DFT results

[DFT (PBE)] Li2O (space group Fm-3m), +3.6% biaxial strain in the (001) plane (remark: without LO-TO splitting): highest optical phonon frequency at Γ = 533 cm⁻¹; vs experimental value: unstrained Li2O (antifluorite, Fm-3m): highest zone-centre phonon = 520 cm⁻¹ (powder, Raman spectroscopy)
[PET-OMAD-S (machine-learned potential)] α-Ti (space group P6₃/mmc), +1.5% strain applied along the [0001] axis: mean atomic volume = 16.8 Å3/atom; vs experimental value: unstrained Ti (P63/mmc): volume = 17.66 Å³/atom (diffraction)
[DFT (PBEsol)] As₃Ga₅N₂ (space group C2), (100)-plane biaxial strain: -2%: E(ε) − E(0) = 7.727 meV atom⁻¹, ⟨σ∥⟩ (tension positive) = -3.639 GPa
[r2SCAN meta-GGA] CsNbWO6 (space group Imma): electron effective mass = 0.78 m_e
[revPBE] GeHfO₈Si₂ (space group P2) (remark: doubtful: it includes the strain energy of another functional's geometry): relative energy vs. C222 ordering = -10.39 meV atom⁻¹
[DFT (PBE)] Mn₆Ni₁₆Si₇ (space group Fm3̄m): magnetization M = 0.77 μB per atom
[PBE+D3(BJ)] Ag₃P₇Pb (space group P2₁/m): calculated Eg^dir = 0.723 eV
[DFT (PBE)] Al₉CdMnMo (space group P6̄m2): magnetization M = 0.09 μB per atom
[DFT-LDA] TaNbN2 (space group Pmm2), at 15 GPa: cell length a = 2.820 Å, cell length b = 2.879 Å, cell length c = 4.983 Å, theoretical density = 12.39 g cm⁻³, mean nearest-neighbour distance = 2.173 Å, shortest N–X distance (X in the first shell) = 2.166 Å
[DFT (PBEsol)] ZrTiO4 (space group Pmn21), +0.8% biaxial strain in the (010) plane: cell length a = 3.923 Å, cell length b = 6.178 Å, cell length c = 9.340 Å, theoretical density = 2.980 g cm⁻³, mean nearest-neighbour distance = 1.888 Å, shortest Ti–X distance (X in the first shell) = 1.796 Å; vs experimental value: unstrained ZrTiO4 (orthorhombic, Pbcn): density = 5.15 g/cm³ (theoretical density from unit cell)
[r2SCAN meta-GGA] PtS2, sheet, +2% biaxial strain in its plane: electron effective mass = 0.41 m_e
[DFT (PBEsol)] cubic CV, under 3 GPa pressure: cell length a = 4.117 Å, theoretical density = 5.994 g cm⁻³, mean nearest-neighbour distance = 2.058 Å, shortest C–X distance (X in the first shell) = 2.058 Å, largest C–ligand distance in the first coordination shell = 2.058 Å, ΔV/V0 = -0.906 %; vs experimental value: CV (NaCl type, Fm-3m) at ambient pressure: a = 4.18 Å; CV (cubic, Fm-3m) at ambient pressure: density = 5.649 g/cm³
[r2SCAN meta-GGA] AsBaFe₂P (space group I4mm): D(E) averaged from about 0.2 eV below to about 0.2 eV above EF = 0.552 states/eV per atom
[PBE+D3] BaAs2 (space group P6/mmm), on the lattice of BaSi2: D(E) averaged from about 0.2 eV below to about 0.2 eV above EF = 0.317 states/eV per atom
[r2SCAN meta-GGA] ordered Sn₀.₂Ge₀.₄Si₀.₄ (space group Cm), (001)-plane biaxial strain: +0.5%: E(ε) − E(0) = 0.525 meV atom⁻¹, ⟨σ∥⟩ (tension positive) = 0.745 GPa
[SevenNet-0 (machine-learned potential)] awaruite (FeNi₃): aggregate compressional wave velocity VP = 5.323 km s⁻¹, transverse elastic wave velocity in the polycrystal = 2.501 km s⁻¹, θD^el = 376.4 K; vs experimental value: FeNi3 (phase not stated): Debye temperature = 400 K (calorimetric, approximate value, specific heat)
[DFT-LDA] AgIn (space group P6̄m2), -2% strain applied along the [112̄0] axis: mean atomic volume = 19.4 Å3/atom
[DFT (PBE)] MnCoNi4Al4 (space group P4mm), +1% biaxial strain in the (001) plane: strain along the (001) plane normal = -1.206 %
[PBE+D3(BJ)] SnWS3Se (space group P3m1): formation energy = -0.43 eV/atom
[DFT (PBE)] Mg₆O₇Zn (space group R3̄m), (112̄0)-plane biaxial strain: -0.5%: electron effective mass = 0.43 m_e
[DFT (PBE)] ordered In₀.₅Ga₀.₅BN₂ (space group P4̄2m): bulk modulus K = 222 GPa
[r2SCAN meta-GGA] CoCu₄IrMoW (space group Amm2), (001)-plane biaxial strain: +0.5%: cell length a = 4.287 Å, cell length b = 5.238 Å, cell length c = 9.243 Å, theoretical density = 12.56 g cm⁻³, mean nearest-neighbour distance = 2.494 Å, shortest Mo–X distance (X in the first shell) = 2.484 Å
[DFT (PBE)] LuO₄Ta (space group P4̄m2), under 6 GPa pressure: cell length a = 3.536 Å, cell length c = 5.240 Å, theoretical density = 10.64 g cm⁻³, mean nearest-neighbour distance = 2.073 Å, shortest Lu–X distance (X in the first shell) = 2.129 Å, largest Lu–ligand distance in the first coordination shell = 2.129 Å; vs experimental value: LuO4Ta (phase not stated) at ambient pressure: density = 9.75 g/cm³
[GFN1-xTB (tight binding)] Ag₃Br₂I (space group P3̄m1): electron effective mass = 0.49 m_e